{"formula": "AgCuAl6", "sg": "P4/mmm", "case": "substitutional zinc on the copper site, 1 of 4 replaced", "xc": "LDA", "lattice constant a [Å]": 5.581, "lattice constant c [Å]": 3.942, "mean distance from the doped site to its 12 nearest neighbours [Å]": 2.798, "change in volume per atom [%]": 0.715}
{"formula": "rock-salt LiCl", "case": "substitutional sulfur on the chlorine site, 1 of 27 replaced", "xc": "PBE+D3", "calculated widest gap near the Fermi level [eV]": 5.592, "calculated gap between filled and empty levels [eV]": 0.000, "measured": "undoped LiCl (Fm-3m): band gap = 9.5 eV (approximate, exciton absorption not clearly separated, optical absorption)"}
{"formula": "(11-20)-oriented CdZnSe2 surface", "sg": "P3m1", "case": "6.3 Å slab", "xc": "HSE06@PBE", "calculated band gap [eV]": 2.70, "measured": "bulk CdZnSe2 (alloy, F-43m): band gap = 2.1 eV (experimental value quoted from Adachi's 2009 compilation)"}
{"formula": "ZrWO5", "sg": "Cc", "xc": "PBE", "electron effective mass [electron masses]": 1.20}
{"formula": "(010)-oriented In3AlP4 surface", "sg": "Cm", "case": "10.3 Å slab", "xc": "HSE06@PBE", "ionization energy [eV]": 5.74}
{"formula": "NiAsSe", "sg": "P213", "case": "neutral selenium-on-nickel antisite defect, 24-atom host supercell", "xc": "PBE", "density of states within about 0.4 eV of the Fermi level [states/eV per atom]": 0.474}
{"formula": "low cristobalite (SiO2)", "case": "(100) surface, 5.1 Å slab", "xc": "GLLB-SC", "calculated band gap [eV]": 10.09, "measured": "bulk SiO2 (α-quartz, P3121): band gap = 8.9 eV"}
{"formula": "(11-20)-oriented ScAlN2 surface", "sg": "P3m1", "case": "8.3 Å slab", "xc": "PET-OMat-S (machine-learned potential)", "surface energy [J/m²]": 1.38}
{"formula": "O1-NiO2", "sg": "P-3m1", "case": "sheet, 3 layers", "xc": "HSE03", "ionization energy [eV]": 9.36}
{"formula": "HfTiC2", "sg": "R-3m", "xc": "PBEsol", "volume [Å³ per atom]": 11.1}
{"formula": "NbWSe2Te2", "sg": "P3m1", "case": "neutral W vacancy, 24-atom cell, from the pure elements", "xc": "PBE", "remark": "doubtful: it includes the strain energy of another functional's geometry", "formation energy [eV]": 2.63}
{"formula": "Ge7Si5", "sg": "P3m1", "case": "substitutional boron on the silicon site (site 4 of 5), 1 of 15 replaced", "xc": "PET-OMat-S (machine-learned potential)", "substitution energy [eV]": 0.90}
{"formula": "BaCaSn2O6", "sg": "Fm-3m", "xc": "rigid-ion Morse (force field)", "volume [Å³ per atom]": 13.5}
{"formula": "Ga2AlAs2Sb", "sg": "P3m1", "xc": "PET-MAD-S 1.6 (machine-learned potential)", "bulk modulus [GPa]": 61}
{"formula": "(10-11)-oriented CaCd2Sb2 surface", "sg": "P-3m1", "case": "10.6 Å slab", "xc": "PBEsol", "mean distance to the nearest neighbour [Å]": 2.867, "distance between the film's outermost nuclei [Å]": 10.60, "shortest distance between two atoms [Å]": 2.775}
{"formula": "Sb2Te3", "sg": "R-3m", "case": "2D sheet, 3L", "xc": "PBE+D3(BJ)", "electron affinity [eV]": 4.29}